First-principles data

Calculations on rhombohedral scandium mercury carbide Sc3Hg4C (space group R-3m) with r2SCAN meta-GGA yield an atomic volume of 20.4 Å³ per atom.
Calculations on cubic ZnAl7 intermetallic (space group Fm-3m) with r2SCAN meta-GGA yield an atomic volume of 15.8 Å³ per atom.
Experimentally, PtS (P42/mmc) has a volume of 18.36 Å³/atom (diffraction). Calculations on cooperite (PtS) with HSEsol yield an atomic volume of 18.2 Å³ per atom.
Calculations on Ba3Pb3V4O16 (space group P1) with r2SCAN meta-GGA yield an atomic volume of 15.5 Å³ per atom.